DFT results

[PBEsol] tetragonal V₂NiPd₅ (I4/mmm): volume = 13.7 Å³ per atom
[HSE06] ScGa2Zr3N6 (C2/m): volume = 11.3 Å³ per atom
[HSE06] tetragonal MnN, +2.4% biaxial strain in the (001) plane: net magnetic moment = 0.00 μB per atom
[HSE06] cubic RhCuAs (F4̄3m): density of states within about 0.2 eV of the Fermi level = 0.504 states/eV per atom, mean Fermi velocity = 7.839 10⁵ m/s
[BLYP] Sr2BiSbO6 (R-3): calculated band gap = 2.41 eV
[DD-PBE0] hexagonal YTlSe₂ (P6₃/mmc): calculated band gap = 1.91 eV
[PBEsol] orthorhombic PbGe₃ (Cmcm): volume = 27.1 Å³ per atom
[PBEsol] tetragonal CdSiP₂ (I4̄2d): bulk modulus = 83 GPa [experiment: bulk modulus 97 GPa (chalcopyrite)]
[GAM] rhombohedral Y₃MoO₆ (R3̄): largest spin moment on one atom = 2.559 μB
[PET-OMat-S (machine-learned potential)] orthorhombic MgRuZn (Imma): shear modulus (Hill average) = 57.02 GPa, Young's modulus (Hill average) = 146.8 GPa, Poisson's ratio (Hill average) = 0.288, longitudinal speed of sound in a polycrystal = 5.397 km/s, transverse speed of sound in a polycrystal = 2.947 km/s, elastic Debye temperature = 387.6 K
[GAM] tetragonal ordered K₀.₅Li₀.₅GaS₂ (I4̄): mean electron effective mass = 0.38 electron masses
[HSE06] 1T-PdSe2 (P-3m1), at 15 GPa (remark: without LO-TO splitting): highest zone-center phonon frequency = 266 cm⁻¹ [experiment: PdSe2 (orthorhombic puckered pentagonal layered, Pbca) at ambient pressure: highest zone-centre phonon 271.5 cm⁻¹ (300 K, Raman)]
[HSE06] ScNbO4 (C2/m): formation energy = -3.23 eV per atom
[PET-OMAD-S (machine-learned potential)] hexagonal ScZrSnC (P6̄m2): lowest optical phonon at the zone centre (negative if imaginary) = 55.85 cm⁻¹
[rVV10+U] rhombohedral YCrO₃ (R3̄c), on the lattice of LaCrO3: largest spin moment on one atom = 2.753 μB [experiment: unstrained YCrO3 (orthorhombic perovskite, Pnma): ordered moment 2.45 μB (for Cr, 12 K, neutron powder diffraction)]
[r2SCAN] tetragonal ordered SrMgSi₀.₅Ge₀.₅ (P4mm): formation energy = -0.56 eV per atom
[PBEsol] monoclinic Ag₂PbGeS₂Se₂ (C2): mean electron effective mass = 0.44 electron masses
[HSE06] monoclinic Hg₃NCl₃ (Pm): lowest optical phonon at the zone centre (negative if imaginary) = 12.60 cm⁻¹
[PET-OMAD-S (machine-learned potential)] hexagonal BaCdGa (P6₃/mmc): bulk modulus = 28 GPa
[PET-MAD-S 1.6 (machine-learned potential)] SrPt3Si2 (P6/mmm): volume = 17.6 Å³ per atom
[rev-vdW-DF2] Ga4AlAs2N3 (P1) (remark: doubtful: it includes the strain energy of another functional's geometry): formation energy = -0.42 eV per atom
[MACE-MPA-0 (machine-learned potential)] trigonal In₃Al₃PN₅ (P3m1) (remark: without LO-TO splitting): highest zone-center phonon frequency = 738 cm⁻¹
[GW (G0W0@HSE06)] trigonal Zr₃SSe₅ (P31m): calculated band gap = 1.40 eV
[HSE06] LiCuP2 (C2/m): mean distance from the Cu site to its 2 nearest neighbours = 2.233 Å
[PET-OMAD-S (machine-learned potential)] orthorhombic BaAuSi (Pmma) (remark: without LO-TO splitting): highest zone-center phonon frequency = 394 cm⁻¹
[r2SCAN0] SrGaScS4 (P4/nbm), on the lattice of SrGaAlS4: calculated smallest direct gap = 5.070 eV
[r2SCAN+SOC] WB2 (Pmmn): volume = 9.5 Å³ per atom [experiment: WB2 (P6/mmm): volume 8.03 Å³/atom (diffraction)]
[RPA@r2SCAN] rhombohedral ordered Sn₁.₅Si₁.₅N₄ (R3̄m): formation energy = -0.38 eV per atom
[LDA] YMn2Ge2 (I4/mmm): density of states within about 0.4 eV of the Fermi level = 0.682 states/eV per atom, spin polarisation near the Fermi level = -6.60 %, largest spin moment on one atom = 1.821 μB [experiment: ordered moment 2.23 μB (for Mn, 2 K, neutron powder diffraction)]
[SevenNet-0 (machine-learned potential)] trigonal Ga₄Al₂PSb₅ (P3m1): volume = 28.6 Å³ per atom
[PBEsol] Ag2ZnSiO4 (Pc), +3% biaxial strain in the (001) plane (remark: without LO-TO splitting): highest zone-center phonon frequency = 887 cm⁻¹
[AM05] Sn2GeSi (Pmm2), +0.75% biaxial strain in the (001) plane: volume = 28.2 Å³ per atom